With HSE06, we obtain for Y$_3$Au$_2$In (P4/mmm, No. 123) ((100)-plane biaxial strain: +2%) a V/N of 25.1 Å³/atom. Calculations on La$_3$P$_2$Te (Immm, No. 71) with r2SCAN yield a V/N of 29.9 Å³/atom. Experimentally, SrAgBi (P63/mmc) at ambient pressure has a volume of 29.10 Å³/atom (diffraction). Calculations on SrAgBi (I4$_1$md, No. 109) (external pressure of 2 GPa) with HSE06 yield a V/N of 30.4 Å³/atom. Experiment gives KHO (P21/c) a volume of 14.04 Å³/atom (diffraction). Calculations on KHO (Cmc2$_1$, No. 36) with r2SCAN yield a V/N of 13.6 Å³/atom.